zinc germanium nitride in R3m, fixed ZnSiN2 cell
functional: PET-OMAD-S+D3(BJ) (machine-learned potential)
remark: without LO-TO splitting
highest optical phonon frequency at Γ: 863 cm⁻¹
measured: unstrained ZnGeN2 (Pna21): highest zone-centre phonon 785.9 cm⁻¹ (single crystal, polarized micro-Raman)

Ni2Co4Ru in Cm, under biaxial strain of +1.6% in the (010) plane
functional: DFT-PBEsol
density of states N(E) averaged over approximately E_F ± 0.2 eV: 1.291 states/eV per atom
DOS spin polarization near E_F: -34.45 %
largest local spin magnetic moment μ_spin: 1.640 μB
average in-plane stress (tensile positive): 6.584 GPa

V2TiLiO6 in Cm, under biaxial strain of -2.4% in the (100) plane
functional: PET-OMat-S (machine-learned potential)
atomic volume: 10.7 Å³/atom

Hf2SnN4 in Imma
functional: PET-MAD-S 1.6 (machine-learned potential)
bulk elastic modulus: 201 GPa

hcp silver, under biaxial strain of +0.75% in the (11-20) plane
functional: rVV10
atomic volume: 18.3 Å³/atom
measured: unstrained Ag (P63/mmc): volume 17.81 Å³/atom (diffraction)

SrBiO2F, sheet
functional: HSE06@PBE
ionization potential (IP): 5.33 eV

brownmillerite-type In2Sr2O5, uniaxial strain ∥ [100]: +1.6%
functional: DFT-r2SCAN
remark: doubtful
harmonic mean of the directional hole effective masses: 0.729 m0

hcp titanium, -2.4% biaxial (10-10) strain at constant perpendicular cell length
functional: PET-MAD-S 1.6 (machine-learned potential)
E_strain: 12.71 meV atom⁻¹
average in-plane stress (tensile positive): -4.895 GPa

Ta3GeS4O in P-6m2
functional: SCAN
density of states N(E) averaged over approximately E_F ± 0.2 eV: 0.322 states/eV per atom

ordered Mg0.5Zn0.5Te in P-4m2, under biaxial strain of +2.4% in the (110) plane
functional: DFT-PBE
electron effective mass m*: 0.12 m0

ordered In0.5Ga0.5P0.5As0.5 in R3m, under biaxial strain of -1.5% in the (0001) plane
functional: MACE-MPA-0 (machine-learned potential)
E_strain: 4.960 meV atom⁻¹
average in-plane stress (tensile positive): -2.149 GPa

NbCu in R-3m
functional: DFT-PBEsol
E_form: 0.25 eV/atom

ordered ZnS0.2Se0.8 in I-4m2
functional: PET-OMAD-S (machine-learned potential)
atomic volume: 21.7 Å³/atom

AlInO3 in R3c, +1% biaxial (11-20) strain at constant perpendicular cell length
functional: DFT-PBEsol
calculated VBM–CBM gap: 2.31 eV

ordered Mo0.75W0.25S2 in Imm2, uniaxial strain ∥ [001]: -0.75%
functional: PBE+D3(BJ)
maximum first-shell S–neighbour separation r_max: 2.405 Å
avg. transverse strain ε_T: 0.135 %

HgCd2S2Se in Imm2
functional: PET-OMat-S (machine-learned potential)
Voigt–Reuss–Hill shear modulus: 16.20 GPa
Young's modulus (Voigt–Reuss–Hill average): 43.74 GPa

BN in F-43m
functional: DFT (LDA)
bulk elastic modulus: 406 GPa
measured: bulk modulus 398.6 GPa (c-BN)

ordered ZnSnP1.5As0.5 in C2, +2% biaxial (010) strain at constant perpendicular cell length
functional: GLLB-SC
harmonic mean of the directional hole effective masses: 0.156 m0

ZnCa2N2 in I4/mmm
functional: PET-OMAD-S (machine-learned potential)
Voigt–Reuss–Hill shear modulus: 42.75 GPa
Young's modulus (Voigt–Reuss–Hill average): 109.5 GPa
C11: 142.6 GPa
C12: 43.06 GPa
C13: 41.68 GPa
C33: 223.1 GPa

fcc ruthenium, at 4 gigapascals
functional: DFT-PBE
atomic volume: 13.6 Å³/atom
measured: Ru (P63/mmc) at ambient pressure: volume 13.55 Å³/atom (diffraction)

TiSi2C2Sn in P3m1
functional: rev-vdW-DF2
atomic volume: 14.4 Å³/atom

NbReS2Te2 in Pmn21
functional: DFT (LDA)
atomic volume: 20.8 Å³/atom

Al2Cu2SrO6 in I4/mcm
functional: DFT-PBE
theoretical density: 3.792 g/cc
nearest-neighbor distance averaged over all atoms: 1.852 Å
lattice parameter along the a axis: 9.807 Å
lattice parameter c: 6.641 Å
⟨d⟩ from the Al site to its 3 NNs: 1.728 Å

tetragonal BaO2 in I4/mmm
functional: GLLB-SC
harmonic mean of the directional hole effective masses: 3.771 m0